DFT results

With r2SCAN+rVV10+SOC, we obtain for La$_{2}$Au$_{6}$Zn (space group P$\bar{3}$m1, #164) a mean density of states in a window of roughly ±0.2 eV centred on E$_{F}$ of 0.424 states/eV per atom.
Calculations on Na$_{2}$ZnGeTe$_{4}$ (space group I$\bar{4}$, #82) with r²SCAN yield a ΔH$_{f}$ of -0.60 eV/atom.
Calculations on rhombohedral S (ε$_{biax}$ = +2.25% in the (0001) plane) with LDA yield a mean atomic volume of 20.8 Å³ per atom. In the lab, unstrained S (R-3) shows a volume of 24.10 Å³/atom (diffraction).
Calculations on Y$_{2}$PdCu$_{3}$Ga$_{4}$ (space group P$\bar{4}$m2, #115) with PBEsol yield a lowest zone-centre optic mode frequency (negative when imaginary) of 72.39 cm^-1.
With r²SCAN, we obtain for Hf$_{3}$Pt (space group Pm$\bar{3}$n, #223) a ΔH$_{f}$ of -0.58 eV/atom.
Calculations on Sc$_{2}$In$_{2}$C (space group R$\bar{3}$m, #166) with PBEsol yield a lowest zone-centre optic mode frequency (negative when imaginary) of 40.07 cm^-1.
Calculations on UFe2Ge2 (space group I4/mmm) with LDA yield a mean density of states in a window of roughly ±0.2 eV centred on E$_{F}$ of 1.243 states/eV per atom, a spin polarisation near the Fermi level of 29.09 % and a highest spin moment of any atom of 0.735 μ_B.
With DD-RSH-CAM, we obtain for PbAg2GeO4 (space group I222) (at 16 GPa) a calculated minimum direct band gap of 3.086 eV.